First-principles data

With PBEsol, we obtain for TiNiGeSi (space group Pmn2_1, no. 31) a N(E) within ~0.2 eV of EF of 0.329 states/eV per atom. In the lab, PdCoO2 (R-3m) shows a work function of 7.8 eV (single crystal, (0001) face, scanning tunnelling microscopy). Calculations on a PdCoO2 delafossite(10-10) slab (slab thickness = 5.8 Å) with PW91 yield a workfunction of 4.9 eV. Calculations on the point defect N_C^{0} in HfZrCN (space group R3m, no. 160) (28-atom simulation cell, +2% equibiaxial strain parallel to (0001)) with PBE yield an average outward breathing displacement of the defect's nearest neighbours of 0.017 Å and a greatest distance moved by any host atom of 0.019 Å. With PBEsol, we obtain for the point defect V_N^{0} in TaMoN2 (space group P-3m1, no. 164) (36-atom supercell) an average outward breathing displacement of the defect's nearest neighbours of 0.016 Å and a greatest distance moved by any host atom of 0.019 Å. Calculations on HfZrBr2Cl6 (space group P1, no. 1) with PET-OMAD-S+D3(BJ) (machine-learned potential) yield a Voigt–Reuss–Hill shear modulus of 7.89 GPa, an aggregate Young's modulus Y (VRH) of 19.89 GPa, a highest zone-center phonon frequency of the computed cell of 392.4 cm⁻¹ and an E_mix (ref. HfZrCl8 and HfZrBr8, both P2) of 1.021 meV/atom. With PBE0@PBE, we obtain for an atomically thin sheet of Sb4Se5S a calculated VBM–CBM gap of 1.5 eV. Calculations on the point defect Si_Al in InAlP2 (space group P3m1, no. 156) (1 of 9 replaced) with PBE (remark: doubtful) yield a total spin moment per cell of 0.266 Bohr magnetons and a maximum site-projected spin moment of 0.018 Bohr magnetons. With PBE, we obtain for the point defect C_B^{0} (next to 5 B and 1 C) in B13C2 (space group R-3m, no. 166) (30-atom supercell) (remark: doubtful: the average over energy may be far from the value at the Fermi level itself, and can even change the other way) a N(E) within ~0.4 eV of EF of 0.141 states/eV per atom. Calculations on the (100) surface of rutile VO2 (space group P42/mnm) (9.1 Å film) with PW91 yield a N(E) within ~0.2 eV of EF of 0.377 states/eV per atom, a spin polarization near EF of 99.35 % and a maximum site-projected spin moment of 1.341 Bohr magnetons. With PBE+D3(BJ), we obtain for the point defect P_S (site 1 of 5) in Nb2W2S5Se3 (space group P3m1, no. 156) (1 of 15 replaced) a N(E) within ~0.4 eV of EF of 0.376 states/eV per atom. With r²SCAN, we obtain for a MgSc2Ga2(100) slab (space group P4/mbm, no. 127) (slab thickness = 10.8 Å) a workfunction of 3.6 eV. Calculations on an AuCuAl4(100) slab (space group I422, no. 97) (slab thickness = 9.2 Å) with PET-OMat-S (machine-learned potential) yield a surface formation energy of 1.0 J/m^2.